Within r2SCAN, Al1 V8 (Immm, no. 71) is found to have a calculated E_gap of 0.00 eV. Within TASK, Cl6 Ir1 Li1 Rb1 (P-31m, no. 162) is found to have a calculated E_gap of 0.00 eV. Within HSE03, ε-titanium monoxide (+1.5% biaxial strain in the (0001) plane) is found to have a calculated E_gap of 0.00 eV. Be4 Se5 Te1 Zn2 (P3m1, no. 156) (+1% biaxial strain in the (0001) plane, other dimensions held) was studied in GW (G₀W₀@HSE06), where its calculated E_gap equals 3.44 eV. Within HSEsol, C20H28Br2O4 (P2_1/c, no. 14) (at 4 GPa) is found to have a calculated E_gap of 4.70 eV. Within rev-vdW-DF2, AgS2TaO7 (Cmcm) (-0.8% biaxial strain in the (100) plane) is found to have a calculated E_gap of 2.25 eV. Ba2 S6 Sr1 W1 (C2/m, no. 12) was studied in GW (G₀W₀@r2SCAN), where its calculated E_gap equals 1.27 eV. Within HSE06, Ag1 Ni3 (Pmm2, no. 25) is found to have a calculated E_gap of 0.00 eV. Within TASK, H16 Na2 O12 S1 (P-1, no. 2) is found to have a calculated E_gap of 8.32 eV. Within LDA, Hg1 Pb1 Se1 Te1 (R3m, no. 160) (remark: doubtful: the gap is so narrow that the bands may be crossed or inverted) is found to have a calculated E_gap of 0.10 eV. B2 CoGa (Pm-3m, no. 221) (+2.4% uniaxial strain along [001]) was studied in HISS, where its calculated E_gap equals 0.00 eV. LaSi2 (lanthanum disilicide) (I4_1/amd, no. 141) (on the lattice of YSi2) was studied in HSEsol, where its calculated E_gap equals 0.00 eV. Measurements on unstrained LaSi2 (I41/amd) find a band gap of 0 eV (a metal, no gap). ordered Cd0.8Zn0.2S (R3m, no. 160) was studied in vdW-DF2, where its calculated E_gap equals 0.97 eV. chalcopyrite magnesium germanium phosphide (+3% biaxial strain in the (001) plane) was studied in HSE06, where its calculated E_gap equals 1.84 eV. When unstrained MgGeP2 (sphalerite, F-43m) is measured, the band gap is 2.0 eV. As1 La4 P2 Se1 (P2/m, no. 10) was studied in PBEsol, where its calculated E_gap equals 0.00 eV. ordered BBr1.5I1.5 (Pm, no. 6) (at 4 GPa) was studied in vdW-DF3-opt1, where its calculated E_gap equals 2.18 eV.